Computed values

Within HSE06, LaNi2Ga (P63/mmc) is found to have a lowest optical phonon frequency at Γ (imaginary shown as negative) of 48.43 cm-1.
Within HSE06, Cs2I5OTa (No. 107) is found to have a mean atomic volume of 44.6 Å³ per atom.
Within mBEEF, C4Te6 (No. 14) is found to have a calculated Eg^dir of 0.659 eV.
Au2CoCu3Sn6 (No. 156) was studied in MACE-MPA-0 (machine-learned potential), where its K0 equals 79 GPa.
Within optPBE-vdW, AgAu6Nb (No. 12) is found to have a calculated band-gap energy of 0.00 eV.
Within r2SCAN, ordered Sr0.8Ca0.2O (No. 87) is found to have an elastic constant C33 of 190.7 GPa, an elastic constant C44 of 58.27 GPa, a ν_VRH of 0.232, a vL (polycrystal) of 6.205 km s⁻¹, a polycrystalline transverse sound velocity of 3.664 km s⁻¹ and a θD from the mean sound velocity of 473.8 K.
C7H6Cl4N2O2 (No. 9) (under 2 GPa pressure) was studied in LDA, where its directionally averaged hole effective mass (harmonic mean) equals 4.778 m0.
Within PBEsol, Mg3N3P (No. 194) (keeping the Mg3BN3 lattice) is found to have an average nearest-neighbor distance ⟨dNN⟩ of 1.839 Å and an average of the 2 shortest interatomic distances from the P site of 1.622 Å.
Within r2SCAN, ordered Pb3HgTe0.5S0.5Se3 (No. 107) is found to have a crystal density of 8.282 g/cm3, an average nearest-neighbor distance ⟨dNN⟩ of 2.931 Å, an a of 6.149 Å, a c lattice constant of 24.16 Å and an average of the 6 shortest interatomic distances from the Hg site of 3.014 Å.
chalcopyrite As2CdGe (No. 122) (+1.5% biaxial strain parallel to (110)) was studied in PET-OMat-S (machine-learned potential), where its mean atomic volume equals 26.9 Å³ per atom.
Within LDA (VWN), CoCrPt6 (No. 99) is found to have a density of states within about 0.4 eV of the Fermi energy of 1.342 states/eV per atom and a largest single-site spin moment (m_max) of 2.425 Bohr magnetons.
Within PBEsol, Fe2MnNi (No. 123) (+1.6% biaxial strain parallel to (001)) (remark: doubtful) is found to have a magnetic moment of 0.76 μB/atom.
Within PBEsol, Al3NiPtRh (No. 139) is found to have a mean atomic volume of 13.0 Å³ per atom.
Within HSE06, BiK4Na2Sb (No. 187) is found to have a calculated band-gap energy of 0.60 eV.
TlMnF6 (R-3) was studied in r2SCAN, where its formation energy per atom equals -2.37 eV/atom.
ordered Cd0.2Hg0.8Se (No. 82) was studied in r2SCAN, where its VRH shear modulus G equals 13.85 GPa, its modulus of elasticity (Hill average) equals 38.06 GPa, its elastic constant C11 equals 65.17 GPa, its elastic constant C12 equals 40.51 GPa, its elastic constant C13 equals 45.43 GPa and its elastic constant C33 equals 60.03 GPa.
Within rVV10, F3Kr (No. 14) (under 1.5 GPa pressure) is found to have a lowest optical phonon frequency at Γ (imaginary shown as negative) of 39.67 cm-1.
Within MACE-MPA-0 (machine-learned potential), AgIn9Ni5 (No. 157) (+1% biaxial strain parallel to (0001)) is found to have an E_strained − E_unstrained of 1.814 meV atom⁻¹ and an average of the two in-plane principal stresses (tension taken as positive) of 1.504 GPa.
ZrPtSe3Te (Cm) (at 1 GPa) was studied in r2SCAN+D3(BJ), where its longest Se bond length in the first coordination shell equals 2.785 Å and its volume change equals -3.198 %.
ordered Hf0.5Zr0.5V3Ge2 (No. 38) (+1.2% biaxial strain parallel to (001)) was studied in HSE06, where its mean atomic volume equals 15.4 Å³ per atom.
Within EAM (force field), Al3CuNiPdZr3 (No. 174) (+1.5% biaxial strain in (11-20), no Poisson relaxation) (remark: doubtful: it relaxed to a cell whose proportions differ from the given one's by over 8%) is found to have an E_strained − E_unstrained of 5.805 meV atom⁻¹ and an average of the two in-plane principal stresses (tension taken as positive) of 3.426 GPa.
GaMg3Y4 (No. 123) was studied in r2SCAN, where its a equals 3.729 Å, its c lattice constant equals 15.11 Å, its crystal density equals 3.937 g/cm3 and its average nearest-neighbor distance ⟨dNN⟩ equals 3.217 Å.
In experiments on NaMoTl2F6 (Fm-3m), the volume is 16.17 Å³/atom (diffraction). NaMoTl2F6 (Fm-3m) was studied in HSE06, where its mean atomic volume equals 16.5 Å³ per atom.
Ga6MoNb (No. 123) was studied in PBEsol, where its polycrystalline transverse sound velocity equals 2.884 km s⁻¹ and its θD from the mean sound velocity equals 387.4 K.
Within PBEsol, Nb7Ru (I4/mmm) is found to have a mean atomic volume of 16.9 Å³ per atom.
Within r2SCAN, H6TiZn (No. 166) is found to have a crystal density of 3.848 g/cm3, an average nearest-neighbor distance ⟨dNN⟩ of 1.732 Å, an a of 3.737 Å, a c lattice constant of 12.77 Å and an average of the 2 shortest interatomic distances from the H site of 1.675 Å.
Se6WZr3 (No. 148) was studied in PBEsol, where its calculated band-gap energy equals 0.00 eV.
CSY2 (No. 166) was studied in r2SCAN-L, where its formation energy per atom equals -1.53 eV/atom.
Ta3Si4Ge2 (C2) (on the lattice of V3Si4Ge2) was studied in r2SCAN, where its density of states within about 0.2 eV of the Fermi energy equals 0.323 states/eV per atom.
CoMo2Ru4W (No. 12) (under 10 GPa pressure) was studied in r2SCAN, where its mean atomic volume equals 13.6 Å³ per atom.
CoO8Sr4Ti (No. 65) (under 12 GPa pressure) was studied in vdW-DF-C09, where its magnetic moment equals 0.07 μB/atom.
Within TM, Au3Ta (No. 187) is found to have a formation energy per atom of 0.00 eV/atom.